crystal & symmetry & case & theory & calculated band gap [eV] & experiment \\
\hline
aluminum antimonide (AlSb) & - & - & r2SCAN+D3(BJ) & 1.48 & band gap 1.65 eV (indirect) \\
CdO4Zn3 & Amm2, #38 & (001) in-plane biaxial strain of +4.5% & GW (G₀W₀@PBE) & 0.77 & CdO4Zn3 (alloy, P63mc): band gap 2.46 eV (film, near-band-edge luminescence) \\
CaSiSr & Pnma, #62 & (001) in-plane biaxial strain of +2% & HSE06@PBE & 0.91 & - \\
Ba3O8SrTi2 & Amm2, #38 & - & rSCAN & 2.26 & - \\